formula	symmetry	case	method	remark	result	measured
NiPtAuZn	P4/mmm	FM	AM05	doubtful: it includes the strain energy of another functional's geometry	E_f -0.2 eV per atom	-
In2GaPAs2	Pm	-	r2SCAN meta-GGA	-	lattice parameter a 7.214 angstrom; b lattice parameter 4.166 angstrom; lattice parameter c 10.24 angstrom; D_calc 5.182 g/cm³; mean nearest-neighbor separation 2.503 angstrom; lattice parameter β (conventional cell) 90.02 deg	-
rhombohedral BFO	-	-	PBEsol+DMFT	-	theoretical electronic band gap 3.1 eV	-
La3NbO7	Pnma	-2.4% biaxial strain in the (100) plane	r2SCAN meta-GGA	-	volume per atom 15 Å3/atom	unstrained La3NbO7 (Pnma): volume 14.94 Å³/atom (diffraction)
TaV2C2	Cmc21	-	DFT (PBEsol)	-	589 nm reflectivity 51.44 %; refractive index at 589 nm 3.097; extinction coefficient k at 589 nm 2.954; refractive index at 193 nm 2.159; extinction coefficient k at 193 nm 2.302	-
AuCuZn2	Pmmn	biaxial ε_∥ = -2.4%, (001) plane	HSEsol	-	theoretical electronic band gap 0.0 eV	-
In6N5As	P31m	-2.4% uniaxial strain along [11-20], other dimensions held	HSE06 hybrid DFT	-	theoretical lowest direct bandgap 0.356 eV	-
CaCd5As4	P-3m1	-	SCAN	doubtful: it includes the strain energy of another functional's geometry	E_f -0.4 eV per atom	-
MoSnSSe3	Cm	-	r2SCAN+rVV10	-	D(E) averaged from about 0.2 eV below to about 0.2 eV above E_F 0.337 states/eV per atom	-
PtTa2Te6	P-1	-	HSE06+D3(BJ)	doubtful: it includes the strain energy of another functional's geometry	E_f -0.4 eV per atom	-
KLiSn4I10	I422	-	LAK	doubtful: it includes the strain energy of another functional's geometry	E_f -0.9 eV per atom	-
TiTa4Cr5	P4/mmm	-	HSE12s	-	theoretical electronic band gap 0.0 eV	-